Calculated properties

Within r²SCAN, Ta2Nb5B4C4 (space group Immm) is found to have an average volume per atom of 10.9 A^3/atom.
Within r²SCAN, monoclinic Ba<sub>3</sub>MgSi<sub>2</sub>O<sub>8</sub> (space group C2/c, No. 15) (NM calculation) is found to have a ΔE<sub>f</sub> of -3.22 eV atom⁻¹.
tetragonal NaY<sub>2</sub>I<sub>2</sub>Cl (space group I4/mmm, No. 139) was studied in HSE, where its calculated smallest direct gap equals 1.16 eV.
monoclinic Sc<sub>12</sub>V<sub>8</sub>C<sub>19</sub> (space group P2/m, No. 10) was studied in r²SCAN, where its calculated VBM–CBM gap equals 0.00 eV.
TaN (space group Amm2) was studied in r²SCAN, where its average volume per atom equals 11.2 A^3/atom. In the lab, TaN (P6/mmm) shows a volume of 11.31 Å³/atom (diffraction).
Within PET-MAD, the monoclinic RbRa<sub>27</sub>In<sub>24</sub>OSe<sub>19</sub>(001) surface (space group Cm, No. 8) is found to have a non-dissociative H<sub>2</sub> adsorption energy for structures optimised and evaluated with a machine-learning interatomic potential of -0.10 eV.
orthorhombic GaAl<sub>2</sub>N<sub>3</sub> (space group Cmc2<sub>1</sub>, No. 36) was studied in a calculation of effective masses (r²SCAN on HSE06's structure, without spin-orbit coupling), where its electron effective mass for density of states calculations equals 0.29 m0, its hole DOS mass equals 1.64 m0, its average effective mass of holes equals 1.14 m0, its smallest splitting between the lowest and next conduction bands near the conduction band minimum equals 1.64 eV, its electron effective mass in the lightest direction equals 0.29 m0 and its electron effective mass in the heaviest direction equals 0.30 m0.
tetragonal LiIn<sub>3</sub>As<sub>2</sub>Te<sub>2</sub> (space group P-4m2, No. 115) was studied in r²SCAN+rVV10, where its modulus of rigidity equals 17 GPa and its E-modulus equals 46 GPa.
orthorhombic CrMnB<sub>3</sub> (space group Cmcm, No. 63) was studied in r²SCAN, where its net spin moment equals 0.00 Bohr magnetons per atom.
monoclinic Sr<sub>2</sub>Si<sub>3</sub>O<sub>8</sub> (space group P2<sub>1</sub>, No. 4) was studied in G0W0 with the Bethe-Salpeter equation (from r²SCAN), where its lowest direct excitonic transition energy from G₀W₀ and the Bethe–Salpeter equation equals 7.01 eV and its calculated binding energy of the exciton associated with the optical gap equals 0.80 eV.
Within DD-r²SCANH, β-Mg<sub>2</sub>SiO<sub>4</sub> is found to have a calculated VBM–CBM gap of 8.79 eV. When Mg2SiO4 (forsterite, Pnma) is measured, the band gap is 8.8 eV (298 K, approximate value).
Ir4Ga (space group I4/mmm) was studied in GGA-PBEsol, where its bulk modulus B<sub>0</sub> equals 318 GPa.
monoclinic Cs<sub>2</sub>GaAlSe<sub>4</sub> (space group C2, No. 5) was studied in r²SCAN, where its average volume per atom equals 34.9 A^3/atom.
Within r²SCAN, CaPd6Bi (space group P-6m2) is found to have a ΔE<sub>f</sub> of -0.38 eV atom⁻¹.
Within r²SCAN, ZrTa2C3 (space group P63/mmc) is found to have a net spin moment of 0.00 Bohr magnetons per atom.
Within r²SCAN, hexagonal AlTaN<sub>2</sub> (space group P6<sub>3</sub>/mmc, No. 194) is found to have a modulus of rigidity of 248 GPa and an E-modulus of 590 GPa.
Within r²SCAN, cubic Th<sub>2</sub>Pd<sub>6</sub>Be (space group Fm-3m, No. 225) is found to have a ρ<sub>calc</sub> of 11.56 g/cc, a ΔE vs. competing phases of 81 meV/atom, a cohesive energy of 5.26 eV atom⁻¹ and a Fermi-level density of states of 0.48 per eV per atom.
Within r²SCAN+rVV10, rhombohedral Y<sub>3</sub>AgSiSe<sub>7</sub> (space group R3, No. 146) is found to have a modulus of rigidity of 23 GPa and an E-modulus of 58 GPa.
Within r²SCAN, L12 Ni<sub>3</sub>Pd is found to have a ρ<sub>calc</sub> of 9.99 g/cc, a ΔE vs. competing phases of 44 meV/atom, a cohesive energy of 4.48 eV atom⁻¹ and a Fermi-level density of states of 1.24 per eV per atom.
monoclinic GaAl<sub>2</sub>Sb<sub>3</sub> (space group Cc, No. 9) was studied in r²SCAN+rVV10, where its ΔE<sub>f</sub> equals -0.22 eV atom⁻¹.
Within GGA-PBEsol, hexagonal Hf<sub>3</sub>NbC<sub>4</sub> (space group P6<sub>3</sub>/mmc, No. 194) is found to have a modulus of rigidity of 194 GPa and an E-modulus of 468 GPa.
rhombohedral Zn<sub>15</sub>Ti<sub>16</sub>OsO<sub>48</sub> (space group R3, No. 146) was studied in r²SCANh, where its net spin moment equals 0.00 Bohr magnetons per atom.
Within r²SCANh, monoclinic Cu<sub>24</sub>As<sub>7</sub>S<sub>32</sub>At (space group Cm, No. 8) is found to have a calculated VBM–CBM gap of 0.95 eV.
Within r²SCAN, rhombohedral Zr<sub>3</sub>Au<sub>2</sub>N<sub>2</sub> (space group R-3m, No. 166) is found to have a bulk modulus B<sub>0</sub> of 176 GPa.